Calculations on MnIr3O8 in R-3m (+1% uniaxial strain along [11-20]) with MS-B86bl yield a magnetic moment of 0.19 Bohr magnetons per atom.

Calculations on Co2Pt7 in Fmmm with WC yield a density of states within about 0.2 eV of the Fermi energy of 1.041 states/eV per atom, a spin polarization near the Fermi level of -33.89 % and a highest spin magnetic moment among all atomic sites of 2.028 μB.

With PET-MAD-S 1.6+D3(BJ) (machine-learned potential), we obtain for ordered Sn$_{1.5}$Si$_{1.5}$N$_4$ in C2 a heat of formation of -0.50 eV atom⁻¹.

Calculations on TiNbMoCo in Imm2 with DFT (PBEsol) yield a lowest zone-center optical phonon frequency (negative if imaginary) of 139.4 cm⁻¹.

With HSE06+D3(BJ), we obtain for Lu2Se3 in R-3m (on the lattice of Lu2S3) a theoretical bandgap of 1.83 eV.

When BaTiO3 (R3m) is measured, the volume is 12.85 Å³/atom (diffraction). Calculations on barium metatitanate in P3m1 with LAK yield an atomic volume of 14.2 A^3/atom.

With r2SCAN meta-GGA, we obtain for MnRhCoGe in F-43m (uniaxial [111] strain of -2%) a density of states within about 0.2 eV of the Fermi energy of 0.261 states/eV per atom, a mean magnitude of the group velocity on the Fermi surface of 6.631 10⁵ m/s, a spin polarization near the Fermi level of 74.34 %, a highest spin magnetic moment among all atomic sites of 3.585 μB, a local orbital moment on the most magnetic species of 0.016 μB and a strain energy of 4.860 meV/atom.

With HSE06 hybrid DFT, we obtain for Ti$_4$Mo$_3$ in Cm (at 5 GPa) an atomic volume of 15.6 A^3/atom.

With DFT (PBEsol), we obtain for Mg4SnSiO8 in P3m1 (+2% uniaxial strain along [1-100]) an atomic volume of 11.4 A^3/atom.

Calculations on CaMgZnSi$_2$ in I-4m2 (using the CaAgZnSi$_2$ cell parameters) with HSE06 hybrid DFT yield an elastic modulus C$_{33}$ of 165.8 GPa, an elastic modulus C$_{44}$ of 48.89 GPa, a VRH Poisson's ratio of 0.257, a longitudinal acoustic velocity (polycrystalline average) of 6.541 km/s, a speed of sound (shear waves, polycrystal) of 3.742 km/s and a θ$_D$ from elastic constants of 466.7 K.

Calculations on BaAl$_4$Se$_7$ in C2/c with DFT (PBEsol) yield a theoretical min. direct gap of 1.652 eV.

Calculations on In$_2$Al$_2$As$_3$Sb in Fmm2 with HSE06 hybrid DFT (remark: doubtful: it includes the strain energy of another functional's geometry) yield a heat of formation of -0.41 eV atom⁻¹.